DFT results

Calculations on As3HgMgPSn2 in P1 with MGGAC yield a calculated minimum vertical band gap of 1.125 eV. Calculations on S2Se3TeZn6 in P3m1 with Stillinger-Weber (force field) yield a lowest zone-center optical phonon frequency (negative if imaginary) of 39.31 cm^-1. With PET-OMAD-S (machine-learned potential), we obtain for SnCuS2 (tin copper sulfide) in Pmna a formation energy per atom of -0.11 eV/atom. Experiment gives O3PbTi (P4mm) a Young's modulus of 81 GPa (298 K), a C11 of 237 GPa (tetragonal), a C12 of 97 GPa (perovskite, 300 K, Brillouin scattering), a C13 of 70 GPa (tetragonal) and a C33 of 70 GPa (single crystal, Brillouin scattering). With r²SCAN, we obtain for tetragonal O3PbTi in P4mm a Voigt–Reuss–Hill shear modulus of 41.31 GPa, a Hill-averaged Young's modulus of 103.6 GPa, an elastic constant C11 of 238.8 GPa, an elastic constant C12 of 104.3 GPa, an elastic constant C13 of 72.59 GPa and an elastic constant C33 of 41.61 GPa. With rVV10, we obtain for SSe2Si2Te in Cm a mh* (harmonic average over directions) of 1.770 m_e, a maximum phonon frequency at Γ (simulation cell) of 504.7 cm^-1 and an excess enthalpy over a mechanical mixture of Cm Si2SSe3 and Cm Si2STe3 of 10.12 meV/atom. Calculations on KVTe3 (potassium vanadium telluride) in C2221 with vdW-DF-cx (remark: doubtful: it includes the strain energy of another functional's geometry) yield a formation energy per atom of -0.52 eV/atom. Calculations on AgAsO3 in C2/m with GGA-PBEsol yield a calculated bandgap of 0.28 eV. With HISS+SOC, we obtain for Br2OOs in Immm a DOS near EF (about ±0.2 eV) of 0.185 states/eV per atom and a ⟨vF⟩ of 9.678 10⁵ m/s. Calculations on Mg2P4PbSi in I-4 with r²SCAN yield a lowest zone-center optical phonon frequency (negative if imaginary) of 90.85 cm^-1. With MACE-MPA-0+D3(BJ) (machine-learned potential), we obtain for Pb2AuI7 in P-1 a formation energy per atom of -0.71 eV/atom. With GGA-PBEsol, we obtain for Sn3SbO4F3 in R3 (remark: without LO-TO splitting) a highest phonon wavenumber at q = 0 (without LO–TO splitting) of 730 cm^-1. Calculations on SrFeIrSe6 (strontium iron iridium selenide) in P312 with DFT-LDA (remark: doubtful) yield a formation energy per atom of -0.51 eV/atom. Calculations on ScAlN2 (scandium aluminum nitride) in P3m1 with PBEsol on HSE06 bands + spin-orbit coupling yield a μn (directional avg., T = 300 K) of 54.24 cm2/V·s, a basal-plane component of the electron mobility tensor at room temperature of 77.19 cm2/V·s, an electron mobility along the c axis at room temperature of 8.360 cm2/V·s, an electron mobility (strain-plane average, 300 K) of 42.77 cm2/V·s and an electron mobility μe normal to the strain plane at room temperature of 77.19 cm2/V·s. With r²SCAN, we obtain for YSc2In3S6 (yttrium scandium indium sulfide) in C2/m an avg. distance from S to its 6 NNs of 2.909 Å. Calculations on Mg2CdZnSe4 (magnesium cadmium zinc selenide) in I-42m with PET-OMAD-S (machine-learned potential) yield an average volume per atom of 25.6 Å^3/atom. Calculations on intermetallic FeAl3 in P42/mnm with GGA-PBEsol (remark: without LO-TO splitting) yield a highest phonon wavenumber at q = 0 (without LO–TO splitting) of 441 cm^-1. Calculations on intermetallic ZrInGa2 in I-4m2 with GGA-PBEsol yield a formation energy per atom of -0.45 eV/atom. Calculations on VFe2ScN (vanadium iron scandium nitride) in P4/mmm with PET-OMat-S (machine-learned potential) yield a Voigt–Reuss–Hill shear modulus of 57.20 GPa, a Hill-averaged Young's modulus of 146.1 GPa, a maximum phonon frequency at Γ (simulation cell) of 646.2 cm^-1, a Hill-averaged Poisson ratio of 0.278, an aggregate compressional wave velocity VP of 5.508 km/s and a transverse wave speed cT in a polycrystalline solid of 3.057 km/s. With HSE, we obtain for LaTi2AlC (lanthanum titanium aluminum carbide) in P4/mmm (remark: doubtful: the cells may be in different spin or electronic states, so their differences needn't come from the stated change) a DOS near EF (about ±0.2 eV) of 0.727 states/eV per atom. Calculations on Al2Ga2SSe2Te in Pm with rev-vdW-DF2 yield a mh* (harmonic average over directions) of 0.398 m_e. Calculations on orthorhombic IrV (under uniaxial strain of +2.4% in the [010] direction) with HSE12s yield a DOS near EF (about ±0.2 eV) of 0.142 states/eV per atom, an elastic strain energy of 9.512 meV/atom and a uniaxial stress (tension positive) of 9.248 GPa. Calculations on intermetallic Y2NiZn in P4/mmm with DFT-LDA (remark: without LO-TO splitting) yield a highest phonon wavenumber at q = 0 (without LO–TO splitting) of 183 cm^-1. Experimentally, Bi (R-3m) has a highest zone-centre phonon of 100 cm⁻¹ (rhombohedral, inelastic neutron scattering). Calculations on alpha-Bi with PET-OMAD-S (machine-learned potential) (remark: without LO-TO splitting) yield a highest phonon wavenumber at q = 0 (without LO–TO splitting) of 91 cm^-1. Calculations on LuCuO2 in R-3m with MS0 yield a me* of 0.67 m_e.